[PET-OMAD-S (machine-learned potential)] fluorite-type In2Au (remark: without LO-TO splitting): highest Γ-point phonon frequency = 117 cm⁻¹
[r²SCAN] BiAgSrBa (F-43m) (remark: without LO-TO splitting): highest Γ-point phonon frequency = 97 cm⁻¹
[PET-MAD-S 1.6+D3(BJ) (machine-learned potential)] Cs4SiGeS6 (Cm), at 8 GPa (remark: without LO-TO splitting): highest Γ-point phonon frequency = 615 cm⁻¹
[r²SCAN] GeSnO4 (P2/c) (remark: without LO-TO splitting): highest Γ-point phonon frequency = 790 cm⁻¹
[Stillinger-Weber (force field)] Zn3Cd3S2Te4 (Cm) (remark: without LO-TO splitting): highest Γ-point phonon frequency = 398 cm⁻¹
[GGA-PBEsol] AuNaCs2O (P4/mmm) (remark: without LO-TO splitting): highest Γ-point phonon frequency = 424 cm⁻¹
[HSE] Fe3Ge (Fm-3m), +3% biaxial strain in the (110) plane (remark: doubtful: the cells may be in different spin or electronic states, so their differences needn't come from the stated change; without LO-TO splitting): highest Γ-point phonon frequency = 300 cm⁻¹
[GGA-PBEsol] Cu2MgSrGe2 (P-3m1) (remark: without LO-TO splitting): highest Γ-point phonon frequency = 263 cm⁻¹
[r²SCAN] KAg2VO4 (I-42m), at 2.5 GPa (remark: without LO-TO splitting): highest Γ-point phonon frequency = 792 cm⁻¹
[GGA-PBEsol] ScYN2 (Pmmn), +1.5% biaxial strain in the (001) plane, other dimensions held (remark: without LO-TO splitting): highest Γ-point phonon frequency = 562 cm⁻¹
[GGA-PBEsol] SrGeN2 (I-42d) (remark: without LO-TO splitting): highest Γ-point phonon frequency = 759 cm⁻¹
[GGA-PBEsol] AlGaPd2Cd4 (P-6m2) (remark: without LO-TO splitting): highest Γ-point phonon frequency = 288 cm⁻¹
[r²SCAN] cubic double perovskite strontium aluminum tantalate, +2.4% uniaxial strain along [001] (remark: without LO-TO splitting): highest Γ-point phonon frequency = 862 cm⁻¹
[GGA-PBEsol] calcium monotelluride (CaTe) (P6_3/mmc) (remark: without LO-TO splitting): highest Γ-point phonon frequency = 251 cm⁻¹
[HSE] Ga (Cmcm) (remark: without LO-TO splitting): highest Γ-point phonon frequency = 190 cm⁻¹ [experimental value: Ga (Cmce): highest zone-centre phonon 246 cm⁻¹ (Raman scattering)]
[LDA] PbSn3Si2 (Imm2) (remark: without LO-TO splitting): highest Γ-point phonon frequency = 335 cm⁻¹